crystal & symmetry & case & experiment & functional & result \\
\hline
BaCu2Te2 & Pnma & - & - & hybrid DFT (HSE06) & calculated band gap 1.23 eV \\
SrCa(O2)2 & C2/m & - & - & hybrid DFT (HSE06) & calculated least direct gap 4.90 eV \\
Mg$_2$Co$_5$B$_4$ (magnesium cobalt boride) & Pbam & - & - & PBEsol, Reuss's bound at 300 K & Reuss bulk modulus at 300 K by PBEsol 210.1 GPa \\
ScAl$_3$N$_4$ (scandium aluminum nitride) & I$\bar{4}$2m & - & - & r2SCAN with independent particles and HSE06's gap, at 589 nm & birefringence at 589 nm, if that lies below the direct gap 0.001; refractive index at 589 nm, if that lies below the direct gap 2.22 \\
double perovskite Ba$_2$InSbO$_6$ & - & - & - & DFT (r2SCAN) & lattice thermal conductivity in its best direction at 300 K by the Boltzmann equation in r2SCAN 5.17 W/(m K) \\
Co$_7$ZnN$_2$ (cobalt zinc nitride) & Fm$\bar{3}$m & (311)-oriented surface & - & DFT (r2SCAN) & surface energy 2.09 J/m² \\
zirconium silicon selenide & P4/nmm & - & volume = 18.30 Å³/atom (diffraction) & r2SCAN+rVV10 & volume 18.5 Å³ per atom \\
GaMo4S8 & F-43m & - & - & DFT (r2SCAN) & formation energy -0.93 eV per atom \\
rock-salt thorium mononitride & Fm$\bar{3}$m & - & volume = 17.01 Å³/atom (diffraction) & DFT (PBEsol) & volume 16.8 Å³ per atom \\
HoFe2B2 & I4/mmm & - & - & r2SCAN+DMFT at 600 K with a fixed double counting, paramagnetic, from the conductivity under 0.5 eV & plasma energy of the conductivity under 0.5 eV by DMFT 4.09 eV \\
lutetium hafnate & C2/m & - & - & DD-RSH-CAM with spin-orbit coupling & calculated excess of the least direct gap over the band gap by DD-RSH-CAM 0.15 eV \\
Fe$_8$Co$_2$Ga intermetallic & C2/m & (100)-oriented surface & - & DFT (r2SCAN) & surface energy 2.27 J/m² \\